First-principles data

| Compound | Symmetry | Case | Functional | off-diagonal share of the lattice thermal conductivity at room temperature in an MLIP-based BTE calculation [%] | 4ph share of the total scattering rate of heat-carrying phonons at room temperature (phonon BTE with an ML potential) [%] | Λ at κ_cum/κL = 0.5 (MLP-based phonon BTE, 300 K) [nm] | MLIP lattice thermal conductivity in the a direction at room temperature from the phonon BTE [W/(m·K)] | b-axis lattice thermal conductivity at room temperature (machine-learned interatomic potential, phonon BTE) [W/(m·K)] | κph ∥ c (300 K, BTE, ML potential) [W/(m·K)] | lab value |
|---|---|---|---|---|---|---|---|---|---|---|
| SrCaHgSbAs | Cmc21, orthorhombic | temperature: 300 | Boltzmann equation in PET-MAD, on a structure that the potential relaxed and DFT didn't | 10.65 | 7.9 | 24.7 | 1.37 | 0.76 | 0.88 | - |
| SrFe2O4 | P21, monoclinic | temperature: 300 | Boltzmann equation in PET-OMat, on a structure that the potential relaxed and DFT didn't | 33.74 | 11.3 | 12.7 | 1.39 | 1.14 | 1.46 | - |
| InGaTeO6 | P42nm, tetragonal | temperature: 300 | Boltzmann equation in PET-MAD, on a structure that the potential relaxed and DFT didn't | 2.95 | 5.4 | 41.2 | 13.01 | 13.01 | 12.94 | - |
| Cd4SnP2Se3 | I-4m2, tetragonal | temperature: 300 | Boltzmann equation in PET-MAD, on a structure that the potential relaxed and DFT didn't | 1.40 | 21.1 | 219.5 | 6.88 | 6.88 | 5.02 | - |
| ZnGaON | Pna21, orthorhombic | temperature: 300 | Boltzmann equation in PET-MAD, on a structure that the potential relaxed and DFT didn't | 0.77 | 6.5 | 174.6 | 32.80 | 29.06 | 30.19 | - |
| Pt3SnO8 | P21/c, monoclinic | temperature: 300 | Boltzmann equation in PET-MAD, on a structure that the potential relaxed and DFT didn't | 1.61 | 3.6 | 79.9 | 26.29 | 23.45 | 26.36 | - |
| Ba3Lu2Mg2Zn3O11 | F-43m | temperature: 300 | Boltzmann equation in PET-MAD, on a structure that the potential relaxed and DFT didn't | 23.27 | 7.8 | 52.4 | 1.95 | 1.95 | 1.95 | - |
| AgCu3O2 | R-3m, rhombohedral | temperature: 300 | Boltzmann equation in PET-MAD, on a structure that the potential relaxed and DFT didn't | 6.20 | 18.5 | 6.4 | 2.54 | 2.54 | 3.31 | - |
| CsInTeBr2O3 | P-1, triclinic | temperature: 300 | Boltzmann equation in PET-MAD, on a structure that the potential relaxed and DFT didn't | 37.65 | 15.2 | 4.0 | 0.46 | 0.62 | 0.30 | - |
| ZnSi2Se | R3m, rhombohedral | temperature: 300, grain: 20 | Boltzmann equation in PET-MAD, on a structure that the potential relaxed and DFT didn't | 0.30 | 12.5 | 79.5 | 27.68 | 27.68 | 19.38 | - |
| BeSnAs2 | I-42d | temperature: 300 | Boltzmann equation in PET-MAD, on a structure that the potential relaxed and DFT didn't | 0.42 | 6.8 | 263.8 | 26.07 | 26.07 | 24.01 | - |
| NaLi2BaYCd2Sb4 | P21/m, monoclinic | temperature: 300 | Boltzmann equation in PET-MAD, on a structure that the potential relaxed and DFT didn't | 9.88 | 6.2 | 34.5 | 1.49 | 1.84 | 1.37 | - |
| BeSnP2 | I-42d | temperature: 300, grain: 20 | Boltzmann equation in PET-MAD, on a structure that the potential relaxed and DFT didn't | 0.32 | 7.4 | 395.9 | 34.02 | 34.02 | 30.89 | - |
| CdTe2 | P-421m | temperature: 300 | Boltzmann equation in PET-MAD, on a structure that the potential relaxed and DFT didn't | 3.83 | 18.0 | 25.9 | 1.22 | 1.22 | 0.56 | - |
| InGa4N5 | R3m | temperature: 300 | Boltzmann equation in PET-MAD, on a structure that the potential relaxed and DFT didn't | 0.00 | 6.0 | 141.2 | 98.31 | 98.31 | 44.98 | InGa4N5 (alloy, P63mc): thermal conductivity = 4.7 W/(m K) (film, doped, 125 nm, along c, 295 K, time-domain thermoreflectance) |
| Ni8CSe3O12F8 | Pm | temperature: 300 | Boltzmann equation in PET-OMat, on a structure that the potential relaxed and DFT didn't | 10.28 | 4.6 | 33.7 | 4.49 | 3.80 | 4.19 | - |